Calculated properties

| Crystal | Space group | Case | Method | Remark | Result | observed |
|---|---|---|---|---|---|---|
| AgMg2GaS4 (010) | No. 31 | - | r2SCAN+rVV10 | - | surface energy 0.64 J/m2 | - |
| ZrMo2Al4 | I4/mmm | - | DFT-r2SCAN | - | density 5.66 g/cm³; energy above competing phases 35 meV/atom; cohesive energy 4.88 eV/atom; states at Fermi level 0.46 per eV per atom | - |
| TiVGaC | No. 164 | - | DFT-r2SCAN | - | formation energy -0.71 eV/atom | - |
| RhCu4 | R-3m | - | DFT-r2SCAN | - | volume 12.1 Å³/atom | - |
| epsilon-Fe5Al8 | - | - | DFT-r2SCAN | - | formation energy -0.21 eV/atom | - |
| Hg4Se3S | P3221 | - | DFT-r2SCAN | - | shear modulus 10 GPa; Young's modulus 26 GPa | - |
| Sr2Mn2O5 | No. 55 | - | r2SCAN, with HSE06's ε∞ | - | static dielectric constant 15.6 | - |
| Pb3Sn | P-4m2 | - | DFT-r2SCAN | - | computed band gap 0.00 eV | - |
| Y2AuSi3 | No. 69 | - | r2SCAN, for the best-conducting or the mean polarisation | above a zero of ε1 at 0.86 eV that is too damped to count | energy of the lowest plasmon for the best-conducting or the mean polarisation 15.60 eV | - |
| Hf2CoAl8 (113) | No. 123 | nonmagnetic calculation | DFT-r2SCAN | - | work function 4.55 eV | - |
| MoBe3 | No. 166 | - | DFT-r2SCAN | - | root-mean-square Fermi velocity 5.25 10⁵ m/s; plasma frequency along a 4.00 eV; plasma frequency along b 4.00 eV; plasma frequency along c 3.21 eV | - |
| In3GaO6 (11-23) | No. 148 | - | DFT-r2SCAN | - | surface energy 1.29 J/m2 | - |
| Ra4MnTiO8 | No. 65 | - | r2SCAN+U | - | formation energy -2.82 eV/atom | - |
| KBaGdMo3O12 | No. 5 | - | r2SCAN+U | - | largest longitudinal piezoelectric strain coefficient 1.0 pC/N; largest longitudinal piezoelectric stress coefficient 0.05 C/m²; largest transverse coefficient e31,f of a clamped film 0.09 C/m²; hydrostatic piezoelectric coefficient 0.3 pC/N; least principal strain coefficient in a field along the polar axis -1.3 pC/N; largest piezoelectric shear coefficient 2.6 pC/N | - |
| FeVO4 | Cmcm | - | DFT-r2SCAN | - | bulk modulus 100 GPa | FeVO4 (P2/c): bulk modulus = 174 GPa (high-pressure powder XRD) |
| Sc2SnTe4 | No. 12 | - | DFT-r2SCAN | - | shear modulus 21 GPa; Young's modulus 52 GPa | - |
| Cu2CdSnTe2S2 | No. 5 | temperature: 300 | DFT-HSE06 | - | lattice thermal conductivity in its best direction at 300 K by the Boltzmann equation in HSE06 4.15 W/(m K); mean lattice thermal conductivity with one isotope of each element at 300 K by the Boltzmann equation in HSE06 4.03 W/(m K); share of the heat-carrying phonons' scattering that is by four-phonon collisions at 300 K by the Boltzmann equation in HSE06 15.4 %; free path beyond which half of the heat is carried at 300 K by the Boltzmann equation in HSE06 123.8 nm; lattice thermal conductivity along a at 300 K by the Boltzmann equation in HSE06 4.02 W/(m K); lattice thermal conductivity along b at 300 K by the Boltzmann equation in HSE06 4.13 W/(m K) | - |
| ZnSb2O6 | P42/mnm | - | DFT-r2SCAN | - | lattice thermal conductivity in its best direction at 300 K by the Boltzmann equation in r2SCAN 19.82 W/(m K); share of the lattice thermal conductivity in r2SCAN at 300 K that is left in grains of 50 nm 44.7 % | - |
| Sc4PtGa3 | No. 25 | - | DFT-r2SCAN | - | density 6.28 g/cm³; energy above competing phases 20 meV/atom; cohesive energy 4.63 eV/atom; states at Fermi level 0.57 per eV per atom | - |
| SrIn2As2 | No. 10 | - | DFT-r2SCAN | - | computed band gap 0.62 eV | - |
| Be2GeSiP4 | No. 82 | - | DFT-r2SCAN | - | density 2.95 g/cm³; energy above competing phases 0 meV/atom; cohesive energy 4.11 eV/atom | - |
| V3Si2O8 | No. 14 | temperature: 300, grain: 20 | Boltzmann equation in PET-OMat, on a structure that the potential relaxed and DFT didn't | without scattering by spins | mean lattice thermal conductivity at 300 K by the Boltzmann equation in a learned potential 12.37 W/(m K); lattice thermal conductivity in its best direction at 300 K by the Boltzmann equation in a learned potential 14.80 W/(m K); lattice thermal conductivity in its worst direction at 300 K by the Boltzmann equation in a learned potential 8.83 W/(m K); ratio of the best direction's lattice thermal conductivity to the worst's at 300 K by the Boltzmann equation in a learned potential 1.68; mean lattice thermal conductivity with one isotope of each element at 300 K by the Boltzmann equation in a learned potential 12.39 W/(m K); lattice thermal conductivity along a at 300 K by the Boltzmann equation in a learned potential 10.44 W/(m K) | - |
| BaLaCuO2(BO3) | No. 100 | - | DFT-r2SCAN | - | net magnetic moment 0.00 μB/atom | - |
| Zr2Co2In | No. 127 | - | DFT-r2SCAN | - | volume 17.4 Å³/atom | - |